trigonal SrRu2O6 (P-31m), ε_biax = -0.75% in the (11-20) plane
functional: DFT-LDA
calculated energy band gap: 0.00 eV
experiment: unstrained SrRu2O6 (P-31m): band gap = 0.4 eV (single crystal, 10 K, Ru L3 RIXS)

rhombohedral Hf2PtTe6 (R-3)
functional: r2SCAN+D3(BJ)
C44: 9.08 GPa
Voigt-Reuss-Hill Poisson ratio ν_VRH: 0.271

delafossite PdCoO2, uniaxial strain ∥ [0001]: +2%, transverse dimensions constant
functional: DFT-LDA
electronic density of states near the Fermi level (within about 0.2 eV): 0.280 states/eV per atom
average band velocity magnitude at E_F: 3.332 10⁵ m/s

tetragonal MnAu5Ag2 (I4/mmm)
functional: r2SCAN+rVV10
electronic density of states near the Fermi level (within about 0.2 eV): 0.285 states/eV per atom
spin polarization around the Fermi energy: -6.38 %
maximum spin magnetic moment on a single atom: 4.418 μB
atomic orbital magnetic moment (most magnetic element): -0.005 μB

hexagonal GaBN2 (P-6m2), at 2 GPa
functional: r2SCAN+D4
remark: doubtful
harmonic mean of the directional hole effective masses: 0.512 m0

tetragonal LiNbPt2 (P4/mmm)
functional: DFT-LDA
electronic density of states near the Fermi level (within about 0.2 eV): 0.615 states/eV per atom

Cu2CoGaSe4 (Fmm2), spins parallel
functional: AM05
electronic density of states near the Fermi level (within about 0.4 eV): 0.596 states/eV per atom
spin polarization around the Fermi energy: -15.03 %
maximum spin magnetic moment on a single atom: 1.947 μB

hexagonal Ni3Sn, uniaxial strain ε = +2% along [0001]
functional: LAK
electronic density of states near the Fermi level (within about 0.2 eV): 0.634 states/eV per atom

trigonal SiSb4Se7 (P-3m1)
functional: rev-vdW-DF2
bulk modulus B_0: 39 GPa

trigonal NaLiCuF6 (P-31m)
functional: N12
electronic density of states near the Fermi level (within about 0.4 eV): 0.828 states/eV per atom
spin polarization around the Fermi energy: -26.52 %
maximum spin magnetic moment on a single atom: 0.945 μB

orthorhombic LaCu4In (Cmmm)
functional: PET-OMat-S (machine-learned potential)
volume: 17.8 Å3/atom

triclinic C8H26Al2N4 (P-1)
functional: GW (G₀W₀@r2SCAN)
calculated min. direct gap: 6.374 eV